Pb3Sn2Se2Te3 (I4mm), -3% uniaxial strain along [110] | PET-MAD-S 1.6 (machine-learned potential) | total energy per atom referenced to zero strain: 10.50 meV/atom | applied uniaxial stress (σ > 0 for tension): -3.630 GPa
GaInO3 (P6_3/mmc, No. 194), lattice parameters set to ScInO3 values | GW (G₀W₀@PBEsol) | theoretical band gap: 1.46 eV; vs experiment: unstrained GaInO3 (β-Ga2O3 type, C2/m): band gap 3.3 eV (approximate)
NbSnS2Se2 (P3m1, No. 156), +0.8% biaxial strain parallel to (0001) | vdW-DF-cx | D(E) averaged from about 0.2 eV below to about 0.2 eV above E_F: 0.437 states/eV per atom
PbAl2TiO6 (P-3m1, No. 164) | DFT-PBE (remark: doubtful) | highest spin moment of any atom: 0.224 Bohr magnetons
MgSiN2 (P3m1, No. 156), under an applied pressure of 12 GPa | PBE+D3(BJ) | average volume per atom: 10.1 Å³/atom
Hf2ZrGeSi2N8 (C2), -1% uniaxial strain along [010] | DFT-PBEsol | total energy per atom referenced to zero strain: 0.680 meV/atom | applied uniaxial stress (σ > 0 for tension): -1.752 GPa
Mn2AsPTe6, nanosheet | DFT (LDA) | theoretical band gap: 0.00 eV
B3P2As (I-4m2, No. 119), uniaxial [100] strain of -1% | HSE06@PBE | theoretical band gap: 1.76 eV
Hf2GeSiO8 (C2/m, No. 12) | mBJ | theoretical E_g^dir: 3.552 eV
WP (P-6m2, No. 187) | DFT-PBE | average volume per atom: 14.7 Å³/atom; vs experiment: WP (Pnma): volume 14.39 Å³/atom (diffraction)
CaAgGe (P-62m), +1.5% biaxial strain in the (0001) plane | vdW-DF-C09 | D(E) averaged from about 0.2 eV below to about 0.2 eV above E_F: 0.592 states/eV per atom | total energy per atom referenced to zero strain: 3.773 meV/atom | average in-plane stress (tensile positive): 1.524 GPa
PtSi3P2 (P1) | DFT-PBE | formation energy per atom: -0.43 eV per atom
TiNbO4 (Pmn2_1, No. 31) | vdW-DF | formation energy per atom: -3.02 eV per atom
NaBi2 (Fd-3m, No. 227) | DFT-PBEsol | compression modulus: 36 GPa
ZrSSe, nanosheet | DFT-PBE | electron affinity: 5.29 eV
WRe3O12 (Pmm2, No. 25) | rVV10 | average volume per atom: 12.6 Å³/atom
Ag (R-3m) | DFT-r2SCAN | unit-cell parameter a: 2.887 Å | cell parameter along the c axis: 21.59 Å | density ρ: 10.34 g cm⁻³ | avg. NN distance r_NN: 2.887 Å | smallest first-neighbour distance of silver: 2.887 Å | longest center-to-vertex distance in the Ag coordination polyhedron: 2.924 Å; vs experiment: Ag (cubic close-packed, Fm-3m): density 10.5 g/cm³
Rb2ClI (R-3m, No. 166) | RPBE | average volume per atom: 49.1 Å³/atom
CdSn5S6 (Pm, No. 6) | HSEsol | theoretical band gap: 0.95 eV
Al4PAs2Sb (P3m1) | DFT-HSE06 | theoretical E_g^dir: 1.263 eV
c-BP | PW91 | hole effective mass (harmonic mean over directions): 0.284 mₑ
HfZrO4, sheet, +2% uniaxial strain in its plane, at right angles to a shortest lattice vector | HSE06@PBE | electron affinity: 2.54 eV
FeCoNi2 (Pmma, No. 51) | DFT-PBEsol | magnetization M: 1.38 μB/atom
Sn3S2Se4 (Cm) | r2SCAN+rVV10 (remark: doubtful: it includes the strain energy of another functional's geometry) | energy relative to the C2/m ordering with 56% unlike pairs: 3.016 meV/atom